{"compound": "Cd₄SeTe₃", "space_group": "No. 215", "method": "PET-OMAD-S (machine-learned potential)", "bulk modulus [GPa]": 43}
{"compound": "CsCl-type CuY", "observed": "bulk modulus 70.1 GPa (single crystal, from measured single-crystal elastic constants)", "method": "PBEsol", "bulk modulus [GPa]": 78}
{"compound": "CoCuTiW", "space_group": "No. 47", "method": "HISS", "bulk modulus [GPa]": 207}
{"compound": "Pb₅S₄Te", "space_group": "No. 166", "method": "PBEsol", "bulk modulus [GPa]": 56}
{"compound": "CaLi₂Sn₂Sr", "space_group": "No. 164", "method": "PBEsol", "bulk modulus [GPa]": 33}
{"compound": "AlCs₂H₆Li", "space_group": "No. 164", "method": "PET-MAD-S 1.6 (machine-learned potential)", "bulk modulus [GPa]": 17}
{"compound": "Ge₂HfO₈Sn", "space_group": "No. 82", "method": "PET-MAD-S 1.6 (machine-learned potential)", "bulk modulus [GPa]": 218}
{"compound": "CaLi₂P₂Sr", "space_group": "No. 164", "method": "PET-OMAD-S (machine-learned potential)", "bulk modulus [GPa]": 47}